At the LDA level, Ca2CdAs2(100) (Cmc2_1, orthorhombic) (8.6 Å thick film) shows a calculated band gap of 0.50 eV. Experiment gives bulk Ca2CdAs2 (Cmc21) a band gap of 1.0 eV (UV/vis absorption).
At the PBEsol level, Rb2ReCl6(111) (Fm-3m, cubic) (11.5 Å thick film) (remark: not the ground state) shows a calculated band gap of 0.96 eV.
According to HSE06, Sr4Cu4ScAl3N4 (I4mm) has a calculated band gap of 0.00 eV.
At the HSE06 level, a (110)-oriented slab of ordered In0.5Ga0.5Bi (around 13 Å in thickness, indices relative to the ordered structure's axes, outermost Bi exchanged for P) shows a calculated band gap of 0.00 eV.